Experiment gives unstrained PbZrO3 (Amm2) a volume of 14.36 Å³/atom (diffraction). CHGNet 0.3.0+D3(BJ) (machine-learned potential) predicts that PbZrO3 (Amm2) (+1.6% biaxial strain in the (001) plane) has a V/N of 15.1 Å³/atom.
PBEsol gives titanium nitride (Ti$_{8}$N$_{5}$) (P-4m2) (-0.75% biaxial strain in the (100) plane) a V/N of 11.2 Å³/atom.
GFN1-xTB (tight binding) predicts that ordered In$_{0.5}$Ga$_{0.5}$N (P3m1) has a V/N of 15.0 Å³/atom.
LDA gives CdPbSTe (R3m) a V/N of 25.7 Å³/atom.
As measured, V2O5 (Pmmn) at ambient pressure has a volume of 12.65 Å³/atom (diffraction). r2SCAN+D3(BJ)-ATM gives α-V$_{2}$O$_{5}$ (Pmmn) (at 2 GPa) a V/N of 12.1 Å³/atom.
rVV10 gives ordered GaTe$_{0.25}$Se$_{0.75}$ (P3m1) (+1.5% uniaxial strain along [11-20]) a V/N of 27.4 Å³/atom.
PW91 predicts that Ge6SSe5 (C2/m) has a V/N of 23.0 Å³/atom.
In experiments on InS (Pnnm), the volume is 23.29 Å³/atom (diffraction). MACE-MPA-0 (machine-learned potential) predicts that indium sulfide (InS) (I4/mcm) has a V/N of 27.0 Å³/atom.
CHGNet 0.3.0 (machine-learned potential) gives titanium niobium oxide (TiNbO$_{4}$) (Cmmm) a V/N of 11.5 Å³/atom.
In experiments on ZnTe (F-43m), the volume is 28.08 Å³/atom (diffraction). LDA gives zinc-blende ZnTe a V/N of 27.9 Å³/atom.
PET-OMat-S (machine-learned potential) gives TaVCN (P3m1) (+1.5% biaxial strain in the (10-10) plane) a V/N of 10.3 Å³/atom.
In experiments on BaSb2O6 (P-31m), the volume is 15.59 Å³/atom (294 K, diffraction). PBEsol predicts that BaSb$_{2}$O$_{6}$ (P-31m) has a V/N of 15.7 Å³/atom.
Experimentally, LiCl (Fm-3m) has a volume of 17.00 Å³/atom (diffraction). MACE-MPA-0 (machine-learned potential) gives wurtzite LiCl a V/N of 21.5 Å³/atom.
PBEsol gives W$_{3}$VGeSi$_{7}$ (Cm) a V/N of 13.4 Å³/atom.
MEAM (force field) predicts that intermetallic TiCo (Pm-3m) (-3% biaxial strain in the (001) plane) (remark: not the ground state) has a V/N of 12.1 Å³/atom.
PBEsol predicts that indium gallium antimonide (In$_{2}$GaSb$_{3}$) (P-3m1) has a V/N of 26.0 Å³/atom.